DFT results

## rock-salt CuO, P = 12 GPa
DFT (PBE) results
average volume per atom: 9.0 A^3/atom
experiment: CuO (C2/c) at ambient pressure: volume = 10.13 Å³/atom (diffraction)

## PtCdPb (space group #215)
SevenNet-l3i5 (machine-learned potential) results
Voigt–Reuss–Hill shear modulus: 14.64 GPa
polycrystalline Young's modulus (Hill): 40.99 GPa
highest zone-center phonon frequency of the computed cell: 119.4 cm^-1
energy relative to the F-43m ordering: 37.55 meV atom⁻¹

## cubic PbTiO3 (space group Pm-3m)
revTPSS results
theoretical minimum vertical band gap: 1.661 eV

## PtPdSi (space group F-43m)
DFT (PBEsol) results
lowest zone-center optical phonon frequency (negative if imaginary): 182.6 cm^-1